Formula	Symmetry	observed	Method	Remark	Energy of formation [eV/atom]
ordered CdSe$_{0.5}$Te$_{0.5}$	P$\bar{4}$m2	-	SCAN	doubtful: it includes the strain energy of another functional's geometry	-0.57
NiRuSi$_4$	R$\bar{3}$m	-	r2SCAN+rVV10	doubtful: it includes the strain energy of another functional's geometry	-0.33
RuIr	P4/mmm	-	DFT-PBE	-	-0.02
GeSb$_2$SeTe$_3$	R3m	-	DFT (LDA)	doubtful: it includes the strain energy of another functional's geometry	-0.11
Pb$_4$C$_3$Ge	P3m1	-	DFT (LDA)	doubtful: it includes the strain energy of another functional's geometry	1.30
ordered HfSi$_{0.75}$Ge$_{0.25}$	Cmmm	-	LAK	doubtful: it includes the strain energy of another functional's geometry	-0.30
L21 InCu$_2$Tm	-	-	PET-OMat-S (machine-learned potential)	-	-0.33
ordered Cd$_{1.5}$Zn$_{1.5}$P$_2$	P$\bar{4}$2m	-	DFT-PBE	-	0.07
Mn5B2As	I4/mcm	-	DFT-PBE	-	-0.31
Ru$_5$MnNb$_2$C$_2$	P4/mbm	-	DFT-PBE	-	-0.04
GeZnSSe	P$\bar{6}$m2	-	rev-vdW-DF2	-	-0.25
iron platinum	R$\bar{3}$m	FePt (P4/mmm): formation enthalpy -45.9 kJ/mol (give or take 0.02)	DFT-PBE	-	-0.11